Calculated properties

LaMg₃Sb₃ (R-3), 300 K; r2SCAN+rVV10; cubic forces at classical thermal displacements percent of harmonic 21; four phonon percent of heat carrying phonons scattering 5; tunnelling percent of conductivity 3
Ca3V2O3S4 (P63), at 600 K; r²SCAN; lattice thermal conductivity (a) 0.85 W/(m K); lattice thermal conductivity (b) 0.85 W/(m K); lattice thermal conductivity (c) 1.2 W/(m K)
RbSb4F13 (I4/m), holes; HSE06 + SOC (remark: The holes are so heavy that they may hop rather than move in bands, which the calculation assumes); Seebeck coefficient at 300 K (doping 1e+18 per cm³) 733 μV/K; Seebeck coefficient at 300 K (doping 1e+19 per cm³) 535 μV/K; Seebeck coefficient at 300 K (doping 1e+20 per cm³) 337 μV/K; Seebeck coefficient at 300 K (doping 1e+21 per cm³) 145 μV/K
Y₂HfN₃ (Immm); PBEsol + SOC; electron phonon coupling lambda 0.37; three lowest branches share of lambda 19 %; superconducting temperature 0.33 K; superconducting temperature anisotropic 0.36 K; superconducting temperature by McMillan's formula 0.41 K; superconducting temperature by Allen and Dynes formula 0.41 K
TaP (I41md); r²SCAN; calculated band gap 0.00 eV [experiment: band gap = 0 eV (metallic, no gap)]
Sc₄Te₅Se (C2/m), 600 K; r2SCAN+rVV10; lattice thermal conductivity 1.4 W/(m K); isotopically pure lattice thermal conductivity 1.4 W/(m K); lattice thermal conductivity in 100 nm grains 1.1 W/(m K); lattice thermal diffusivity 0.94 mm²/s; isochoric heat capacity 1.44 MJ/(m³ K); heat capacity weighted anharmonic linewidth percent of frequency 4.1
SrMg₅P₄ (P-3m1); r²SCAN; mean on site force constant (Sr) 81 N/m; mean on site force constant (Mg) 90 N/m; mean on site force constant (P) 119 N/m
V3Si2O8 (Pc); r2SCAN+U; vibrational free energy (50 K) 87 meV/atom; vibrational free energy (100 K) 86 meV/atom; vibrational free energy (200 K) 81 meV/atom; vibrational free energy (298 K) 71 meV/atom; vibrational free energy (600 K) 6 meV/atom; vibrational free energy (1000 K) -133 meV/atom